We ran PET-OMat-S (machine-learned potential) on Na3VP2Cl2 (Fmm2) (remark: without LO-TO splitting) and found that its maximum zone-center phonon frequency (no LO-TO splitting) is 494 cm⁻¹.

We ran SevenNet-0+D3(BJ) (machine-learned potential) on In5PAs4 (R3m) (remark: without LO-TO splitting) and found that its maximum zone-center phonon frequency (no LO-TO splitting) is 314 cm⁻¹.

When AlInO<sub>3</sub> (R3m, no. 160) is calculated with DFT-PBE (remark: without LO-TO splitting), the maximum zone-center phonon frequency (no LO-TO splitting) is 630 cm⁻¹.

We ran DFT-r2SCAN on CuAu-ordered Ga2PAs (P-4m2) (remark: without LO-TO splitting) and found that its maximum zone-center phonon frequency (no LO-TO splitting) is 354 cm⁻¹.

We ran PET-OMat-S (machine-learned potential) on BBe<sub>2</sub>O<sub>6</sub>V (R3, no. 146) (remark: without LO-TO splitting) and found that its maximum zone-center phonon frequency (no LO-TO splitting) is 1157 cm⁻¹.

We ran PW91 on KLiTe<sub>2</sub> (P6<sub>3</sub>/mmc, no. 194) (at 1.5 gigapascals) (remark: without LO-TO splitting) and found that its maximum zone-center phonon frequency (no LO-TO splitting) is 196 cm⁻¹.

We ran MACE-MPA-0 (machine-learned potential) on GeSb2Se4 (I-4m2) (remark: without LO-TO splitting) and found that its maximum zone-center phonon frequency (no LO-TO splitting) is 142 cm⁻¹.

When Hg<sub>3</sub>SeTe<sub>2</sub> (P-3m1, no. 164) (in the unit cell of Pb<sub>3</sub>SeTe<sub>2</sub>) is calculated with MACE-MPA-0 (machine-learned potential) (remark: without LO-TO splitting), the maximum zone-center phonon frequency (no LO-TO splitting) is 57 cm⁻¹.

When In<sub>2</sub>SeTe (P4/mmm, no. 123) is calculated with MACE-MPA-0 (machine-learned potential) (remark: without LO-TO splitting), the maximum zone-center phonon frequency (no LO-TO splitting) is 83 cm⁻¹.

In experiments on unstrained GeTe (rhombohedral ferroelectric, R3m), the highest zone-centre phonon is 127 cm⁻¹ (Raman scattering). When rhombohedral germanium monotelluride (uniaxially strained by +2.4% along [0001]) is calculated with DFT-PBE (remark: without LO-TO splitting), the maximum zone-center phonon frequency (no LO-TO splitting) is 166 cm⁻¹.

We ran DFT-PBE on C<sub>2</sub>Mo<sub>3</sub>N<sub>2</sub>Nb (P3m1, no. 156) (remark: without LO-TO splitting) and found that its maximum zone-center phonon frequency (no LO-TO splitting) is 688 cm⁻¹.

When C<sub>2</sub>Ge<sub>2</sub>Si<sub>3</sub>Ta (Cmm2, no. 35) is calculated with PET-MAD-S 1.6 (machine-learned potential) (remark: without LO-TO splitting), the maximum zone-center phonon frequency (no LO-TO splitting) is 782 cm⁻¹.

We ran PET-OMat-S (machine-learned potential) on AlN<sub>8</sub>Sc<sub>3</sub>Y<sub>4</sub> (P2/m, no. 10) (remark: without LO-TO splitting) and found that its maximum zone-center phonon frequency (no LO-TO splitting) is 608 cm⁻¹.

When thortveitite-type YDS is calculated with MACE-MPA-0 (machine-learned potential) (remark: without LO-TO splitting), the maximum zone-center phonon frequency (no LO-TO splitting) is 1030 cm⁻¹.

We ran GFN1-xTB (tight binding) on HfSi5N8 (I-4) (remark: without LO-TO splitting) and found that its maximum zone-center phonon frequency (no LO-TO splitting) is 855 cm⁻¹.

We ran DFT-PBEsol on C<sub>4</sub>GeSi<sub>3</sub> (P3m1, no. 156) (ε<sub>biax</sub> = -0.75% in the (0001) plane) (remark: without LO-TO splitting) and found that its maximum zone-center phonon frequency (no LO-TO splitting) is 901 cm⁻¹.

We ran DFT-PBE on KO<sub>2</sub>Sc (R-3m, no. 166) (remark: without LO-TO splitting) and found that its maximum zone-center phonon frequency (no LO-TO splitting) is 507 cm⁻¹.

We ran PET-OMat-S (machine-learned potential) on Li3Co2NiO6 (C2/m) (remark: without LO-TO splitting) and found that its maximum zone-center phonon frequency (no LO-TO splitting) is 554 cm⁻¹.

When Ga<sub>2</sub>InN<sub>6</sub>Sc<sub>3</sub> (P3m1, no. 156) (ε<sub>biax</sub> = -1.2% in the (0001) plane) is calculated with DFT-r2SCAN (remark: without LO-TO splitting), the maximum zone-center phonon frequency (no LO-TO splitting) is 695 cm⁻¹.

We ran PET-MAD-S 1.6 (machine-learned potential) on LaN<sub>5</sub>Y<sub>4</sub> (R-3m, no. 166) (ε<sub>biax</sub> = -1% in the (0001) plane) (remark: without LO-TO splitting) and found that its maximum zone-center phonon frequency (no LO-TO splitting) is 558 cm⁻¹.

When PtPdSi2 (Pmc21) is calculated with PET-OMat-S (machine-learned potential) (remark: without LO-TO splitting), the maximum zone-center phonon frequency (no LO-TO splitting) is 389 cm⁻¹.

We ran DFT (LDA) on PbSe<sub>2</sub>Sn (R-3m, no. 166) (remark: without LO-TO splitting) and found that its maximum zone-center phonon frequency (no LO-TO splitting) is 145 cm⁻¹.

When InLiO (P4/mmm, no. 123) (at 2.5 gigapascals) is calculated with PET-MAD-S 1.6 (machine-learned potential) (remark: without LO-TO splitting), the maximum zone-center phonon frequency (no LO-TO splitting) is 369 cm⁻¹.

We ran PET-MAD-S 1.6 (machine-learned potential) on Al<sub>5</sub>N<sub>6</sub>Sc (P3m1, no. 156) (remark: without LO-TO splitting) and found that its maximum zone-center phonon frequency (no LO-TO splitting) is 844 cm⁻¹.